Sc2O2Se (space group No. 139); GW (G₀W₀@PBE); calculated smallest direct gap: 3.431 eV
LaCuOSe (space group P4/nmm); hybrid DFT (HSE06); calculated smallest direct gap: 2.729 eV; vs lab value: band gap = 2.8 eV (direct)
NbMo2ReS8, ultrathin sheet, strained +2% along both in-plane axes; GFN1-xTB (tight binding); calculated smallest direct gap: 0.574 eV
TaNbP2O10 (space group No. 6); TPSS; calculated smallest direct gap: 2.266 eV
Al2AsPO8 (space group I-4), +2.4% biaxial strain in the (001) plane; HSE06@PBE; calculated smallest direct gap: 6.597 eV
magnesium silicon nitride (MgSiN2) (space group No. 156); DFT-PBEsol; calculated smallest direct gap: 1.531 eV; vs lab value: MgSiN2 (Pna21): smallest direct gap = 6.35 eV (film, optical transmittance)
FeAlO3 (space group No. 155), 4 GPa; hybrid DFT (HSE06); calculated smallest direct gap: 3.939 eV; largest spin moment on one atom: 3.918 μB
Hf2ZrS3Se3 (space group No. 156), biaxially strained by +1.5% in the (0001) plane; r²SCANh; calculated smallest direct gap: 1.962 eV
vacancy-ordered double perovskite cesium tin(IV) chloride (space group No. 225); DFT (r2SCAN); calculated smallest direct gap: 3.199 eV; vs lab value: band gap = 3.9 eV (vacancy-ordered double perovskite)
zirconium dioxide (ZrO2) (space group No. 137), strained +3.38% in shear between [110] and [001]; GW (G₀W₀@LDA); calculated smallest direct gap: 5.908 eV; vs lab value: ZrO2 (tetragonal, P42/nmc): smallest direct gap = 5.87 eV (film, nanostructure, 5 nm layers in Al2O3 nanolaminate, Al2O3 absorption subtracted, optical transmission and reflection)
SnGeSi6 (space group No. 111), under uniaxial strain of +2.25% in the [110] direction; GW (G₀W₀@PBE); calculated smallest direct gap: 0.539 eV
zincblende silicon carbide, biaxially strained by +3% in the (001) plane; GFN1-xTB (tight binding); calculated smallest direct gap: 3.766 eV; vs lab value: unstrained SiC (3C, F-43m): smallest direct gap = 6.0 eV (298 K)